Computed values

When Sc₂Zn (space group I4/mmm, tetragonal) is calculated with DFT-LDA, the density of states within about 0.2 eV of the Fermi level is 1.433 states/eV per atom and the mean Fermi velocity is 1.802 10⁵ m/s.

When Ir₂Te (space group P6₃/mmc, hexagonal) is calculated with HSE, the elastic constant C33 is 302.1 GPa, the elastic constant C44 is 87.00 GPa, the Poisson's ratio (Hill average) is 0.355, the longitudinal speed of sound in a polycrystal is 4.383 km/s, the transverse speed of sound in a polycrystal is 2.075 km/s and the elastic Debye temperature is 263.8 K.

We ran r²SCAN on TiCoNiAl (space group P4/nmm, tetragonal) and found that its density of states within about 0.4 eV of the Fermi level is 0.716 states/eV per atom.

Experiment gives MoN (P63mc) a volume of 10.01 Å³/atom (diffraction). When NiAs-type MoN (space group P63/mmc) is calculated with GGA-PBEsol, the volume is 10 Å³/atom.

We ran HSE on Y₆WS₁₂ (space group R3̄, rhombohedral) (-1.6% (0001) biaxial strain) and found that its computed smallest direct gap is 1.487 eV, its hole mass (harmonic mean over directions) is 0.604 m_e, its energy relative to the unstrained cell is 4.856 meV/atom and its mean in-plane stress, positive in tension is -2.052 GPa.

We ran GGA-PBEsol on YUO₄ (space group I4₁/amd, tetragonal) and found that its largest spin moment on one atom is 0.890 μB.

We ran r²SCAN on AgMnTiS₄ (space group Imma, orthorhombic) (-3% (001) biaxial strain) and found that its lattice constant a is 6.860 Å, its lattice constant b is 6.971 Å, its lattice constant c is 11.26 Å, its density is 4.180 g/cm³, its mean distance to the nearest neighbour is 2.388 Å and its shortest distance from Mn to its first shell of neighbours is 2.366 Å.

We ran DFT-LDA on C₂₀H₁₀N₂ (space group P1̄, triclinic) and found that its mean electron mass is 3.01 m_e.

We ran HSE06+BSE on Si (space group P4₂/mnm, tetragonal) and found that its median energy of the optical transitions is 4.167 eV.

We ran r²SCAN on MnVB₆ (space group Cm, monoclinic) and found that its volume is 8 Å³/atom.

We ran RPA@r2SCAN on MgAl₂SiO₆ (space group R3̄, rhombohedral) and found that its energy of formation is -3.1 eV/atom.

We ran HSE on a sheet of NiO (on the lattice of SnO) and found that its largest spin moment on one atom is 0.000 μB.

We ran GGA-PBEsol on NaScAs₂O₇ (space group C2, monoclinic) (+2% (001) biaxial strain) and found that its volume is 13 Å³/atom.

When MnFeCo₃Pd₃ (space group P4mm, tetragonal) is calculated with optB88-vdW, the net moment is 1.5 μB/atom.

When Pd₂Ni (space group Pnma, orthorhombic) (FM state) is calculated with GGA-PBEsol, the energy of formation is 0.0 eV/atom.

We ran r²SCAN on Y6ScInN8 (space group C2/m) (+2% biaxial strain in the (001) plane, other dimensions held) and found that its energy relative to the unstrained cell is 13.94 meV/atom and its mean in-plane stress, positive in tension is 7.919 GPa.

When TaS₂ (space group R3̄m, rhombohedral) is calculated with optB88-vdW, the density of states within about 0.2 eV of the Fermi level is 0.538 states/eV per atom.

When ScP (space group P-6m2) is calculated with rSCAN, the density of states within about 0.2 eV of the Fermi level is 0.104 states/eV per atom.

We ran GGA-PBEsol on MnFeSi2 (space group Fm-3m) and found that its energy of formation is -0.6 eV/atom.

When KAuCdS₂ (space group P2/c, monoclinic) (uniaxial [100] strain of +1%, laterally clamped) is calculated with HSE, the computed smallest direct gap is 3.451 eV, the hole mass (harmonic mean over directions) is 0.929 m_e, the energy relative to the unstrained cell is 0.123 meV/atom and the uniaxial stress, positive in tension is 0.317 GPa.

We ran LAK on cubic double perovskite Sr₂CrTaO₆ (non-spin-polarized) (remark: doubtful: it includes the strain energy of another functional's geometry) and found that its energy relative to the ferromagnetic start is 2690 meV per Cr atom.

When VSn₂Pt₂S₁₀ (space group P3̄m1, trigonal) is calculated with PBEsol+SOC, the largest spin moment on one atom is 0.005 μB.

When Zn₂Pb₃S₃Se₂ (space group R3̄m, rhombohedral) is calculated with PET-OMat-S (machine-learned potential), the volume is 24 Å³/atom.

We ran HISS on W₂Ta₃Ni (space group Cm, monoclinic) and found that its volume is 16 Å³/atom.

When Cr₃Rh₁₃ (space group Amm2, orthorhombic) is calculated with GGA-PBEsol, the energy of formation is -0.1 eV/atom.

When PbZrO3 (space group P4mm) (on the lattice of PbSnO3) is calculated with r²SCAN, the mean electron mass is 0.31 m_e.

When Ag₂TeBr₆ (space group R3̄, rhombohedral) (ordering with R3 symmetry, 67% of pairs unlike) is calculated with SevenNet-l3i5 (machine-learned potential) (remark: doubtful: it includes the strain energy of another functional's geometry), the energy relative to the R-3 order with 67% unlike pairs is 0.391 meV/atom.

We ran GGA-PBEsol on CoCu₆ (space group R3̄, rhombohedral) (remark: without LO-TO splitting) and found that its top optical phonon is 255 cm-1.

When Hg₂BeTe₃ (space group I4/mmm, tetragonal) is calculated with HSEsol, the density of states within about 0.2 eV of the Fermi level is 0.377 states/eV per atom.

We ran r2SCAN+rVV10 on Ag₂WBr₆ (space group R3̄, rhombohedral) (+1.5% biaxial strain parallel to (0001), zero out-of-plane strain) and found that its mean distance to the nearest neighbour is 2.586 Å, its shortest distance from Br to its first shell of neighbours is 2.525 Å and its longest distance from Br to its first shell of neighbours is 2.981 Å.

When Y₆C₂N (space group C2/m, monoclinic) is calculated with SevenNet-l3i5 (machine-learned potential), the energy of formation is -0.6 eV/atom.

We ran vdW-DF-cx on C₁₈H₈N₄O₂ (space group C2/m, monoclinic) (under an applied pressure of 1.5 GPa) and found that its computed band gap is 1.3 eV.